| crystal | space group | case | method | ν (Hill average) | longitudinal wave velocity of the polycrystalline aggregate [km s⁻¹] | v_t (polycrystal) [km s⁻¹] | θ_D^el [K] | experiment |
|---|---|---|---|---|---|---|---|---|
| rock-salt RbBr | Fm-3m, no. 225 | - | LDA | 0.296 | 2.827 | 1.522 | 150.8 | Poisson's ratio = 0.301 (rock salt, single crystal, 300 K, Hill average of measured single-crystal constants, ultrasonic pulse), longitudinal speed of sound = 2.59 km/s (at 298 K), transverse speed of sound = 1.387 km/s (rock salt, single crystal, 295 K, Hill average of single-crystal constants, ultrasonic pulse), Debye temperature = 131 K (calorimetric, limit T to 0 K) |
| c-BAs | - | at 3 GPa | PBE | 0.155 | 7.795 | 4.979 | 681.4 | BAs (cubic, F-43m) at ambient pressure: Poisson's ratio = 0.22; BAs (zincblende, F-43m) at ambient pressure: Debye temperature = 800 K |
| rock-salt ZnO | Fm-3m | - | PBEsol | 0.336 | 6.371 | 3.168 | 496.2 | ZnO (P63mc): Poisson's ratio = 0.348 (ceramic, 298 K, 1.8% porosity), transverse speed of sound = 2835 m/s (ceramic, microwave sintered, extrapolated to zero porosity, ultrasonic velocity); ZnO (hexagonal, point group 6mm, P63mc): longitudinal speed of sound = 6400 m/s, or 6.4 km/s (single crystal, extensional mode); ZnO (zincite, P63mc): Debye temperature = 410 K (from elastic constants) |
| NaCl-type SrS | - | at 3 GPa | PBEsol | 0.258 | 5.459 | 3.118 | 351.0 | - |